Within r2SCAN+SOC, Cd substituting for Zn (site 2 of 3) in Ca6Zn5Ga (C2/m) (1 in 15) (remark: doubtful: it includes the strain energy of another functional's geometry) is found to have a substitution energy of -0.25 eV.
The B_C defect (next to 4 Si) in trigonal TiTa2Si2C5 (P3m1, No. 156) (on 1 of 15 sublattice sites) was studied in DFT-PBEsol, where its substitution energy equals 0.70 eV.
Within DFT (LDA), the V_Ge⁰ defect (site 4 of 4) in monoclinic tin germanide Sn5Ge7 (P2, No. 3) (cell size N_atoms = 24) is found to have a density of states within about 0.4 eV of the Fermi level of 0.291 states/eV per atom.
The (101) surface of RuPt5 (P4/mmm) (8.0 Å film) was studied in HSE12, where its density of states within about 0.2 eV of the Fermi level equals 0.726 states/eV per atom.
Within DFT-HSE06, a (11-20)-oriented rhombohedral hafnium aluminum nitride Hf2AlN surface (R-3m, No. 166) (4.7 Å thick layer) is found to have a density of states within about 0.2 eV of the Fermi level of 0.361 states/eV per atom.
Cl substituting for Se in La2PtSe (R-3m) (1 in 7) was studied in r2SCAN+SOC, where its density of states within about 0.4 eV of the Fermi level equals 0.672 states/eV per atom.
Within PBEsol+DMFT, a neutral S vacancy (5-fold site) in La4MnOS6 (P63mc) (24-atom cell) (remark: not the ground state) is found to have a largest lasting moment of a d shell in the paramagnet of 4.756 μB and a largest instantaneous moment of a d shell of 4.784 μB.
orthorhombic Rh6NiPt intermetallic (Cmmm, No. 65) was studied in DFT-PBEsol (remark: doubtful: it relaxed to a cell whose proportions differ from the given one's by over 8%), where its density of states within about 0.4 eV of the Fermi level equals 1.493 states/eV per atom, its spin polarisation near the Fermi level equals -1.66 %, its shear modulus (Hill average) equals 150.2 GPa, its Young's modulus (Hill average) equals 383.1 GPa, its highest zone-centre vibration of the computed cell equals 260.8 cm⁻¹ and its largest spin moment on one atom equals 0.393 μB.
Within WC, a slab cut parallel to the (110) plane of titanium rhodium arsenide TiRhAs (approximately 8 Å thick, indexed in the unit cell of the ordered structure) is found to have an ionization energy of 3.99 eV.
Within DFT-HSE06, a (010)-oriented monoclinic iron tantalum oxide FeTa2O6 surface (C2/m, No. 12) (3.8 Å thick layer) is found to have a surface energy of 0.77 J/m2.
a (100)-oriented monoclinic zirconium tantalum carbide Zr3Ta2C5 surface (C2/m, No. 12) (14.0 Å thick layer) was studied in DFT-r2SCAN, where its mean distance to the nearest neighbour equals 2.182 Å, its distance between the film's outermost nuclei equals 12.86 Å and its shortest distance between two atoms equals 2.030 Å.
The Se_S⁰ defect (site 2 of 2) in monoclinic ordered MoS0.5Se1.25Te0.25 (Pm, No. 6) (24-site supercell, all Δμ = 0 relative to the elemental phases) was studied in rVV10, where its defect formation energy equals 0.53 eV.
cubic HfMoFe4 intermetallic (F-43m, No. 216) was studied in DFT-HSE06, where its density of states within about 0.4 eV of the Fermi level equals 0.448 states/eV per atom, its spin polarisation near the Fermi level equals 52.56 % and its largest spin moment on one atom equals 2.919 μB.
Within DFT-HSE06, the (110) face of tetragonal Ir4Ni5 intermetallic (I4/mmm, No. 139) (16.5 Å thick layer) (remark: doubtful: it includes the strain energy of another functional's geometry) is found to have a surface energy of 2.67 J/m2.
Ti7Cr6 (R-3m) was studied in PET-OMat-S (machine-learned potential), where its energy of formation equals 0.02 eV/atom.
Within DFT (LDA), Sc substituting for Ti in Ti2GaC MAX phase (P63/mmc) (1 in 16) is found to have a density of states within about 0.4 eV of the Fermi level of 0.427 states/eV per atom.
Within vdW-DF2, the As_Sb defect (5-fold site) in tetragonal copper titanium antimonide CuTi2Sb3 (P-4m2, No. 115) (on 1 of 12 sublattice sites) is found to have a density of states within about 0.4 eV of the Fermi level of 0.717 states/eV per atom.
A 2D slab of monoclinic zinc molybdenum fluoride ZnMoF6 (C2/m, No. 12) (thickness of 2 layers) was studied in DFT-HSE06, where its largest spin moment on one atom equals 1.276 μB.
monoclinic La4RuAu intermetallic (C2/c, No. 15) was studied in DFT-HSE06 (remark: doubtful: it includes the strain energy of another functional's geometry), where its energy of formation equals -0.46 eV/atom.
Within DFT (LDA), the H_O defect (4-fold site) in fergusonite NbYO4 (on 1 of 16 sublattice sites) is found to have a theoretical widest gap near the Fermi level of 3.092 eV and a theoretical gap between filled and empty levels of 0.138 eV. Measurements on undoped NbYO4 (monoclinic fergusonite, C2/c) find a band gap of 4.55 eV (powder, UV-vis diffuse reflectance).
Within optPBE-vdW, the (100) face of tetragonal Pd2ZnIn2 intermetallic (P4/mbm, No. 127) (3.4 Å thick layer) is found to have a theoretical band gap of 0.00 eV.
Within DFT-PBEsol, the (110) face of tetragonal Fe5Co4 intermetallic (I4/mmm, No. 139) (11.9 Å thick layer) is found to have a net moment of 2.24 μB/atom.
The V_Al⁰ defect (next to 8 Al and 6 Mn) in tetragonal Mn3Al4 intermetallic (I4/mmm, No. 139) (cell size N_atoms = 35) was studied in PBEsol+DMFT, where its largest lasting moment of a d shell in the paramagnet equals 1.081 μB and its largest instantaneous moment of a d shell equals 2.226 μB.
A neutral O interstitial in MnGa4Al (I4/mcm) (24-atom cell) was studied in DFT-PBEsol, where its largest shift of a host atom equals 0.263 Å.
The V_Te⁰ defect (next to 2 Ga and 4 In) in triclinic Ga3In4Te6Se (P-1, No. 2) (cell size N_atoms = 28) was studied in BEEF-vdW, where its density of states within about 0.4 eV of the Fermi level equals 0.369 states/eV per atom.
Within DFT-PBEsol, the (001) face of orthorhombic RhPt3In intermetallic (Cmcm, No. 63) (5.9 Å thick layer) (remark: doubtful) is found to have a density of states within about 0.2 eV of the Fermi level of 1.217 states/eV per atom.
Within DFT-PBEsol, a (100)-oriented orthorhombic PtGeS surface (Pca21, No. 29) (5.9 Å thick layer) is found to have a mean distance to the nearest neighbour of 2.295 Å, a distance between the film's outermost nuclei of 4.180 Å and a shortest distance between two atoms of 2.266 Å.
Within DFT-HSE06, the Cl_Br⁰ defect in tetragonal Cs2BrClF2 (I4mm, No. 107) (cell size N_atoms = 30) is found to have a theoretical widest gap near the Fermi level of 4.298 eV and a theoretical gap between filled and empty levels of 4.298 eV.
Within GAM, Ca6S2OCl6 (P-31m) is found to have a hole mass (harmonic mean over directions) of 1.561 m_e.
Ba3Pt7Ga2 (C2/m) was studied in HISS, where its density of states within about 0.4 eV of the Fermi level equals 0.289 states/eV per atom.
Within DFT-PBEsol, the V_Zn⁰ defect (site 2 of 3) in monoclinic ordered Mg0.2Hg0.2Zn0.6Te (Cm, No. 8) (30-site supercell, all Δμ = 0 relative to the elemental phases) (remark: doubtful) is found to have a defect formation energy of 2.26 eV.
Within DFT (LDA), orthorhombic calcium manganese oxide Ca2MnO4 (Cmce, No. 64) (remark: not the ground state) is found to have a theoretical gap between filled and empty levels of 0.187 eV.